First-principles data

We ran MACE-MPA-0 (machine-learned potential) on CoRu₂Nb (space group P4/mmm) and found that its Hill shear modulus is 93.39 GPa, its aggregate Young's modulus Y (VRH) is 249.5 GPa, its C11 is 326.1 GPa, its C12 is 198.1 GPa, its C13 is 218.9 GPa and its C33 is 359.4 GPa. When ZrCl₄ (zirconium tetrachloride) (space group P2/c) is calculated with PBE+D2 (remark: doubtful), the conduction-band effective mass is 3.22 m_0. When SiPBr (space group Ima2) (+2% [001] uniaxial strain) is calculated with HSE06@PBE, the calculated band gap is 1.64 eV. We ran DFT-PBEsol on CsCu2Cl3 (space group Cmcm) and found that its volume is 24.9 Å³/atom. In the lab, it shows a volume of 26.32 Å³/atom (diffraction). We ran DFT-r2SCAN on TlIn₃SbBi₃ (space group Amm2) (+3% biaxial strain parallel to (001), zero out-of-plane strain) and found that its mean density of states in a window of roughly ±0.2 eV centred on E_F is 0.367 states/eV per atom, its strain-induced change in total energy is 13.94 meV per atom and its mean in-plane stress (negative in compression) is 2.267 GPa. When a free-standing 2D crystal of ZrCl (zirconium monochloride) (-0.8% in-plane biaxial strain) is calculated with DFT-PBE, the mean density of states in a window of roughly ±0.2 eV centred on E_F is 0.267 states/eV per atom. When Mn2GaAl (space group Pmmm) (spins alternating (010) planes) is calculated with RPBE, the volume is 13.9 Å³/atom. We ran DFT-PBE on Hf₈O₁₃ (space group R3̄) and found that its unit-cell edge length a is 8.301 angstrom, its c is 14.94 angstrom, its crystallographic density D_x is 9.143 g cm⁻³, its average nearest-neighbor distance ⟨d_NN⟩ is 2.084 angstrom, its shortest bond length from Hf to its first coordination sphere is 1.998 angstrom and its maximum first-shell Hf–neighbour separation r_max is 2.241 angstrom.